DFT results

compound; symmetry; case; theory; remark; highest optical phonon frequency at Γ [cm⁻¹]; experiment
hcp Ir; P63/mmc; -3% biaxial strain in the (0001) plane, other dimensions held; GFN1-xTB (tight binding); without LO-TO splitting; 130; -
ZrSSe; -; two-dimensional (2D) nanosheet, +2% biaxial strain in its plane; PET-OMat-S (machine-learned potential); without LO-TO splitting; 297; -
TiNiSi; F-43m; -3.6% biaxial strain in the (110) plane; PBE; without LO-TO splitting; 383; -
AuGaAl; F-43m; -; PBE; without LO-TO splitting; 223; -
rock-salt LiCl; Fm-3m; +2% biaxial strain in the (111) plane; PBEsol; without LO-TO splitting; 190; LiCl (Fm-3m): highest zone-centre phonon 201 cm⁻¹ (film, far-infrared transmission)
rock-salt LaSb; -; -; PBE; without LO-TO splitting; 117; -
BaLiAgGeSe4; I-4; +2% uniaxial strain along [001]; PBEsol; without LO-TO splitting; 323; -
Na2MgSi2O6; R-3; -; MACE-MPA-0 (machine-learned potential); without LO-TO splitting; 1020; -
CoAl3; Pm-3m; -1.2% uniaxial strain along [111]; EAM (force field); without LO-TO splitting; 384; -
Li8O3S; P-42m; -; PBEsol; without LO-TO splitting; 769; -
Sn3CGe2; I-4m2; -; LDA; without LO-TO splitting; 452; -
SbVC2; -; sheet, +2.4% biaxial strain in its plane; optB88-vdW; without LO-TO splitting; 708; -
CdHgTe2; P-4m2; +2% biaxial strain in the (100) plane, other dimensions held; PBEsol; without LO-TO splitting; 136; -
Na4CuTl3; P-4m2; -; PET-OMAD-S (machine-learned potential); without LO-TO splitting; 200; -
KMgSb; P4/nmm; -; PET-OMat-S (machine-learned potential); without LO-TO splitting; 257; -
YAs3O8; Cm; -; MACE-MPA-0 (machine-learned potential); without LO-TO splitting; 715; -
InTe; -; two-dimensional (2D) nanosheet, on the lattice of InSe; PBEsol; without LO-TO splitting; 229; -
ZnGeN2; P3m1; -; PBEsol; without LO-TO splitting; 766; ZnGeN2 (Pna21): highest zone-centre phonon 785.9 cm⁻¹ (single crystal, polarized micro-Raman)
In3Ga2AlAs6; P3m1; -; GFN1-xTB (tight binding); without LO-TO splitting; 328; -
2H-WS2; P63/mmc; -; r²SCAN+rVV10; without LO-TO splitting; 441; highest zone-centre phonon 438.3 cm⁻¹ (powder, 300 K, infrared reflectance)
B3 AlP; -; +1.5% uniaxial strain along [001]; PBEsol; without LO-TO splitting; 434; unstrained AlP (sphalerite, F-43m): zone-centre TO phonon 439 cm⁻¹ (298 K)
GaIn2NAs2; I-4m2; -; PBE; without LO-TO splitting; 391; -
L12 ZrIr3; Pm-3m; -; PBE; without LO-TO splitting; 202; -
Co2AgAl; P-6m2; -; SevenNet-0 (machine-learned potential); without LO-TO splitting; 270; -